Simulation summary

NaSH in R3m / PBEsol+D3(BJ) / formation energy: -0.79 eV per atom [measured: NaSH (II, R-3m): formation enthalpy -56.5 kcal/mol]
Ga3AlSb3As in Amm2, orthorhombic, under biaxial strain of +1.2% in the (001) plane / CHGNet 0.3.0 (machine-learned potential) / volume: 28.2 Å³ per atom
NbSiC2 in Pm, monoclinic / LDA / volume: 11.8 Å³ per atom
Zn6S5Se in P3m1, trigonal / PBEsol / formation energy: -0.78 eV per atom
barium metatitanate (BaTiO3) in Amm2, orthorhombic, under biaxial strain of +1.2% in the (100) plane / rigid-ion Morse (force field) (remark: doubtful; without LO-TO splitting) / highest zone-center phonon frequency: 644 cm⁻¹ [measured: unstrained BaTiO3 (Amm2): highest zone-centre phonon 532 cm⁻¹ (Raman scattering)]
Pb2AsVO6 in Amm2 / SCAN (remark: doubtful) / mean electron effective mass: 2.33 electron masses
GeSi2O6 in C2, -1.5% biaxial strain in the (100) plane / HSE06@PBE / theoretical smallest direct gap: 6.480 eV
SrPbTi2O6 in P4/mmm, tetragonal, 3 GPa / r²SCAN / volume: 11.9 Å³ per atom
LaYAl2O6 in R32, rhombohedral, under biaxial strain of -2.4% in the (0001) plane / HSE06@PBE / theoretical band gap: 6.43 eV
Ga4Al3P7 in R3m, rhombohedral, under biaxial strain of +2% in the (0001) plane / GFN1-xTB (tight binding) / energy relative to the unstrained cell: 7.982 meV/atom / mean in-plane stress, positive in tension: 2.807 GPa
GaAl2P2As in Imm2, orthorhombic / vdW-DF / volume: 22.7 Å³ per atom
SrAuAs in P6_3/mmc, hexagonal, (10-10) biaxial strain, ε_∥ = +3%, ε_⊥ = 0 / vdW-DF-C09 / energy relative to the unstrained cell: 17.77 meV/atom / mean in-plane stress, positive in tension: 3.613 GPa
GeSi2 in I-4m2, tetragonal / PBEsol / elastic Debye temperature: 496.9 K
PdNi3Si4 in Pm / PET-OMat-S (machine-learned potential) / shear modulus (Hill average): 60.02 GPa / Young's modulus (Hill average): 159.8 GPa
lanthanum zinc titanate (La2ZnTiO6) in P4/mmm, tetragonal / PBEsol / formation energy: -2.93 eV per atom
Sc2CF2 in P-3m1, trigonal / PBEsol / theoretical smallest direct gap: 1.335 eV
WCr3O8 in Cmmm, orthorhombic, (001) biaxial strain, ε_∥ = +1.6%, ε_⊥ = 0 / PBE / net magnetic moment: 0.67 μB per atom
NaNi4F13 in I-4, tetragonal / PBE+U / formation energy: -1.86 eV per atom
BiSb3Se2Te4, ultrathin sheet, +1% uniaxial strain along the shortest lattice vector, other dimensions fixed / PBEsol / electron affinity: 4.53 eV
cubic perovskite strontium cobaltate in Pm-3m, cubic, collinear AFM, moments changing sign from one (001) plane to the next / AM05 / density of states within about 0.4 eV of the Fermi level: 0.770 states/eV per atom / largest spin moment on one atom: 1.827 μB [measured: SrCoO3 (cubic perovskite, Pm-3m): ordered moment 2.1 μB (polycrystal, for Co, electrochemical synthesis)]
W2MoO9 in Cmmm, +1.12% shear strain between [001] and [100] / PBEsol / energy relative to the unstrained cell: 0.316 meV/atom / shear stress: 0.670 GPa
WCrN2 in P3m1, trigonal / PBEsol / density of states within about 0.2 eV of the Fermi level: 0.459 states/eV per atom / mean Fermi velocity: 2.642 10⁵ m/s / spin polarisation near the Fermi level: 45.23 % / largest spin moment on one atom: 1.455 μB
α-germanium(II) telluride in R3m, rhombohedral, under biaxial strain of -2.4% in the (0001) plane / HSE06 / theoretical smallest direct gap: 0.603 eV
TiSn2S5Se in P3m1, trigonal, under uniaxial strain of +1.5% in the [0001] direction / MACE-MPA-0+D3(BJ) (machine-learned potential) / energy relative to the unstrained cell: 0.500 meV/atom / uniaxial stress, positive in tension: 0.483 GPa